WSSe in P3m1, #156, point defect S<sub>i</sub><sup>×</sup>, 36-atom host supercell
functional: HSE06@PBE
theoretical maximum gap around the Fermi energy: 1.043 eV
theoretical HOMO-LUMO energy gap ΔE<sub>HL</sub>: 1.043 eV
experiment: WSSe (P3m1): optical gap 1.9 eV (film, 1 layer, 0 K, photoluminescence)

Sn<sub>2</sub>SiS<sub>4</sub> in P2<sub>1</sub>/c, #14, point defect Sb<sub>Sn</sub> (3-fold site), 1 of 8 replaced
functional: LDA
theoretical maximum gap around the Fermi energy: 1.031 eV
theoretical HOMO-LUMO energy gap ΔE<sub>HL</sub>: 0.000 eV
experiment: undoped Sn2SiS4 (monoclinic, P21/c): band gap 2.0 eV

boron nitride (BN) in F-43m, #216, point defect As<sub>N</sub>, 1 of 27 replaced
functional: PBE0@PBE
theoretical maximum gap around the Fermi energy: 5.083 eV
theoretical HOMO-LUMO energy gap ΔE<sub>HL</sub>: 5.083 eV
experiment: undoped BN (cubic, F-43m): band gap 6.4 eV

MgCuO₂ in P2₁/m
functional: r²SCAN
theoretical maximum gap around the Fermi energy: 1.690 eV
theoretical HOMO-LUMO energy gap ΔE<sub>HL</sub>: 0.000 eV

YSc4N5 in R-3m, C substituting for N (site 2 of 3), 1 in 15
functional: HSE06
theoretical maximum gap around the Fermi energy: 0.349 eV
theoretical HOMO-LUMO energy gap ΔE<sub>HL</sub>: 0.000 eV

4H-zinc sulfide, point defect Ag<sub>Zn</sub> (site 1 of 2), 1 of 16 replaced
functional: GGA-PBE
theoretical maximum gap around the Fermi energy: 1.724 eV
theoretical HOMO-LUMO energy gap ΔE<sub>HL</sub>: 0.000 eV
experiment: undoped ZnS (4H, P63mc): band gap 3.85 eV

Zn6S2Se3Te in Pm, neutral Se interstitial, 24-atom cell
functional: PBE0@PBE
theoretical maximum gap around the Fermi energy: 2.561 eV
theoretical HOMO-LUMO energy gap ΔE<sub>HL</sub>: 2.561 eV

Ga2Al3As5 in Cm, Zn substituting for Ga (site 2 of 2), 1 in 6
functional: r²SCAN
theoretical maximum gap around the Fermi energy: 1.305 eV
theoretical HOMO-LUMO energy gap ΔE<sub>HL</sub>: 0.000 eV

BaPbZr<sub>2</sub>O<sub>6</sub> in Amm2, #38, point defect V<sub>O</sub><sup>×</sup> (site 3 of 4), 30-atom host supercell
functional: HSE06@PBE
remark: doubtful
theoretical maximum gap around the Fermi energy: 2.587 eV

ordered CdSe<sub>0.2</sub>Te<sub>0.8</sub> in Cm, #8
functional: mBJ
theoretical maximum gap around the Fermi energy: 1.478 eV
theoretical HOMO-LUMO energy gap ΔE<sub>HL</sub>: 1.478 eV
experiment: CdSe0.2Te0.8 (alloy, F-43m): band gap 1.43 eV (photoluminescence)

Na2NiTiO4 in P2/m, neutral Ni-on-Na antisite (site 2 of 2), 32-atom cell
functional: GGA-PBE
remark: doubtful: the cell's symmetry or starting geometry may have kept it from a lower structure
theoretical maximum gap around the Fermi energy: 0.811 eV
theoretical HOMO-LUMO energy gap ΔE<sub>HL</sub>: 0.000 eV

ordered ZnSe<sub>0.5</sub>Te<sub>0.5</sub> in P3m1, #156, point defect V<sub>Te</sub><sup>×</sup> (site 2 of 3), 36-atom host supercell
functional: GGA-PBEsol
theoretical maximum gap around the Fermi energy: 0.605 eV
theoretical HOMO-LUMO energy gap ΔE<sub>HL</sub>: 0.605 eV
experiment: undoped ZnSe0.5Te0.5 (alloy, F-43m): band gap 2.12 eV

CsGaS<sub>2</sub>-mC16 in C2/c, #15, point defect V<sub>Cs</sub><sup>×</sup>, 32-atom host supercell
functional: HSE06
remark: doubtful: the k-mesh, or the interpolation on it, may be too coarse
theoretical maximum gap around the Fermi energy: 4.072 eV

Al4P3As in Pm, neutral P interstitial, 32-atom cell
functional: GGA-PBE
remark: doubtful
theoretical maximum gap around the Fermi energy: 0.453 eV

Bi<sub>2</sub>FeAlO<sub>6</sub> in R3, #146, point defect Sn<sub>Bi</sub> (site 2 of 2), 1 of 6 replaced
functional: GGA-PBE
theoretical maximum gap around the Fermi energy: 0.933 eV
theoretical HOMO-LUMO energy gap ΔE<sub>HL</sub>: 0.029 eV

strontium titanate (SrTiO<sub>3</sub>) in P4mm, #99, point defect V<sub>O</sub><sup>×</sup> (4-fold site), 40-atom host supercell
functional: PBEsol+U
theoretical maximum gap around the Fermi energy: 2.384 eV
theoretical HOMO-LUMO energy gap ΔE<sub>HL</sub>: 0.000 eV
experiment: undoped SrTiO3 (Pm-3m): band gap 3.22 eV